- monoclinic ScNbO4(010) slab (C2/c), slab thickness = 10.5 Å: r²SCAN (remark: doubtful: the cells may differ in a second way, such as a distortion that only some of them made, so their differences needn't come from the stated change) electron affinity (EA) 3.10 eV
- monoclinic NaCu3ZrTeSeS2 (Cm): GGA-PBEsol hole effective mass mh* harmonically averaged over directions 0.616 m0, Hill shear modulus 22.57 GPa, isotropic Young's modulus in the Voigt–Reuss–Hill (VRH) scheme 57.96 GPa, Γ-point frequency of the computational cell's topmost phonon branch 420.1 cm^-1, ν (Hill average) 0.284, vL (polycrystal) 3.898 km/s
- tetragonal LaNiRuGe2(100) slab (I-4m2), slab thickness = 12.2 Å: SOGGA (remark: doubtful: it includes the strain energy of another functional's geometry) surface energy per unit area 1.67 J m⁻²
- monoclinic Ag7Al3 (Pm), Au substitutional on Ag (Au_Ag) (site 3 of 7), site fraction 1/28: r²SCAN a 4.041 angstrom, cell parameter along the b axis 4.063 angstrom, lattice parameter c 10.33 angstrom, average of the 12 shortest interatomic distances from the doping site 2.885 angstrom, change in average atomic volume 0.000 %
- CrPdAs (Pnma), (010) surface, 7.5 Å film: DFT-LDA net magnetization 1.02 μB per atom
- tetragonal Cr4Al(110) slab (I4/m), slab thickness = 13.6 Å: HSE03 WF 3.96 eV
- Mn7FeAl8 (Cmmm), middle pair: GGA-PBEsol density of states N(E) averaged over approximately EF ± 0.4 eV 0.858 states/eV per atom, spin polarization ratio near the Fermi energy -62.96 %, total magnetization of the cell 27.15 μB, maximum site-projected spin moment 1.990 μB
- rhombohedral BaZrP2(11-20) slab (R-3m), slab thickness = 5.9 Å: r²SCAN surface energy per unit area 1.00 J m⁻²
- monoclinic GaB2As2Sb (Cm), neutral As monovacancy (V_As), supercell size: 30 atoms, reference: pure elements: GGA-PBEsol (remark: doubtful: a label or description may not fit the structure that was computed) defect formation energy -0.01 eV
- Ba2PN3 (P-1), Pb substituting for Ba (11-fold site), 1 in 12: vdW-DF-cx calculated largest Eg near the Fermi energy 2.016 eV, calculated electronic gap between occupied and empty levels 2.016 eV
- BaAuGa2, (11-20)-oriented slab, roughly 9 angstroms thick, using the ordered phase's crystallographic axes: DFT-LDA WF 2.95 eV
- rhombohedral SrPdGa2 (R-3m): mBEEF density of states N(E) averaged over approximately EF ± 0.2 eV 0.738 states/eV per atom, average electron speed at the Fermi level 4.751 10⁵ m/s
- monoclinic NbO2 (P2_1/c): GGA-PBEsol atomic volume 11.4 Å³/atom; vs experiment: NbO2 (I41/a): volume 11.71 Å³/atom (diffraction)
- trigonal Ti3TaAl2C2 (P3m1), Ag substitutional on Ti (Ag_Ti) (site 2 of 3), site fraction 1/12: HSE ΔE_sub 4.41 eV
- tetragonal Mg3Cd3Zn2S8 (P-4), Ag substitutional on Mg (Ag_Mg) (site 1 of 2), site fraction 1/6: r2SCAN+D3(BJ) ΔE_sub 3.98 eV
- Ni2AuInSb (P3m1), neutral Ni interstitial, 45-atom cell, from the pure elements: PET-OMat-S (machine-learned potential) defect formation energy 0.12 eV